compound  space group  system  theory  remark  result  measured
tetragonal Sr₂VReO₆ (strontium vanadium rhenium oxide)  I4/mmm  -  DFT-r2SCAN  -  max. atomic moment 1.13 μ_B; magnetic polarization J 0.00 T; magnitude of the spin polarisation of the Fermi-level density of states 0.0 %  -
YAlB4  Cmmm  compare: mixture  LDA against the same mixture  -  formation energy with respect to competing phases (LDA) -13 meV/atom  -
K4TiSe4  P-421c  -  DFT-PBE  -  ΔHf -1.24 eV per atom  -
Na3W4O13  I4/mmm  -  DFT-r2SCAN  -  ΔHf -2.30 eV per atom  -
orthorhombic GeTa₄Te₄  Ibam  -  r2SCAN+rVV10  -  magnetization M 0.00 μB per atom  -
rhombohedral NaMnF₃ (sodium manganese fluoride)  R3  -  DFT-r2SCAN  -  max. atomic moment 4.20 μ_B; energy of the lowest non-ferromagnetic order relative to the ferromagnetic state -8.1 meV per magnetic atom  -
triclinic Ca₁₁N₈ (calcium nitride)  P-1  -  DFT-r2SCAN  -  mean atomic volume 18.8 A^3/atom  -
TaMnB  P-62m  -  DFT-r2SCAN  -  ΔHf -0.57 eV per atom  -
monoclinic MnMoO₄·H₂O  C2/c  -  r2SCAN+U+rVV10  -  max. atomic moment 4.13 μ_B; magnetic polarization J 0.00 T; energy of the lowest non-ferromagnetic order relative to the ferromagnetic state -8 meV per magnetic atom  -
AgCrF5  C2/c  -  r2SCAN+U  -  density ρ 4.59 g cm⁻³  -
Bi3InSe6  R3m  -  DFT-HSE06  -  calculated minimum direct energy gap 0.98 eV  -
monoclinic Hg₃(AsO₄)I  Pc  -  HSE06+D3  -  magnetization M 0.00 μB per atom  -
2H-BaCoO₃  -  -  r2SCAN+U  the magnetic order is undecided  magnetization M 0.20 μB per atom  -
PrRu2Ga2B  P4/mmm  -  DFT-PBE  -  density ρ 8.27 g cm⁻³; E_compound − E_competing phases -92 meV/atom; electronic density of states at the Fermi level N(EF) 0.33 per eV per atom  -
hexagonal SrCdSbH  P6₃mc  -  DFT-r2SCAN  -  density ρ 5.42 g cm⁻³; cohesive energy per atom 2.57 eV per atom  -
trigonal TiVGaN (titanium vanadium gallium nitride)  P-3m1  -  DFT-r2SCAN  -  density ρ 6.21 g cm⁻³; E_compound − E_competing phases 35 meV/atom; cohesive energy per atom 5.34 eV per atom; electronic density of states at the Fermi level N(EF) 0.45 per eV per atom  -
rhombohedral NaAuF₂ (sodium gold fluoride)  R-3m  -  r2SCAN+rVV10  -  ΔHf -1.89 eV per atom  -
wurtzite LiCl  -  -  r2SCAN0  -  calculated bandgap energy 8.46 eV  LiCl (rock salt, Fm-3m): band gap = 9.4 eV (mostly low-temperature values)
perovskite-type RbTaO₃  -  -  r2SCANh  -  calculated bandgap energy 3.32 eV  -
hexagonal Ca₂FePt₃ intermetallic  P6₃/mmc  -  DFT-r2SCAN  -  ΔHf -0.81 eV per atom  -
MnGe  P213  -  DFT-r2SCAN  -  ΔHf -0.07 eV per atom  -
monoclinic LiBO₂  Cc  -  a fit to the RPA's screening (on r2SCAN's bands)  -  screening parameter μ 1.52 Å⁻¹  -
trigonal EuTiSbO₆  P312  -  DFT-r2SCAN  -  density ρ 5.97 g cm⁻³; cohesive energy per atom 5.58 eV per atom  -
orthorhombic Pt₂PdSi (platinum palladium silicide)  Pnma  -  DFT-PBE  -  shear modulus of elasticity 40.8 GPa; Young's modulus 114 GPa  -
vacancy-ordered double perovskite Rb₂PtCl₆  Fm-3m  -  DFT-PBE  -  ΔHf -1.28 eV per atom  formation enthalpy = -1245.6 kJ/mol (298 K)
MnRhIr2Si2  Pmn21  -  DFT-r2SCAN  -  max. atomic moment 3.78 μ_B; magnetic polarization J 0.58 T; magnitude of the spin polarisation of the Fermi-level density of states 48 %; energy of the lowest non-ferromagnetic order relative to the ferromagnetic state 29.9 meV per magnetic atom  -
trigonal NO₂  P3₁  -  r2SCAN+D4  -  density ρ 1.98 g cm⁻³  NO2 (solid, Im-3): density = 1.979 g/cm³ (78 K)
Fe2CrSi  Fm-3m  -  DFT-PBE  -  density ρ 7.29 g cm⁻³; E_compound − E_competing phases 64 meV/atom; cohesive energy per atom 4.89 eV per atom; electronic density of states at the Fermi level N(EF) 0.87 per eV per atom  -
monoclinic LiNiO₂ (lithium nickel oxide)  P2₁/c  double counting: following, kelvin: 600  PBEsol+DMFT at 600 K  -  proportion of states on the magnetic ions at that gap's poorer edge 48 %  -
monoclinic Yb₂Be₂NiSi₂O₁₀  P2₁/c  -  r2SCAN+U  -  mean atomic volume 10.0 A^3/atom  -
tetragonal As₂O₃  P4₁2₁2  -  r2SCAN+D4  -  mean atomic volume 15.8 A^3/atom  As2O3 (P21/c): volume = 15.30 Å³/atom (diffraction)
monoclinic NaMnF₅ (sodium manganese fluoride)  C2/m  -  r2SCAN+U  -  magnetization M 0.00 μB per atom  -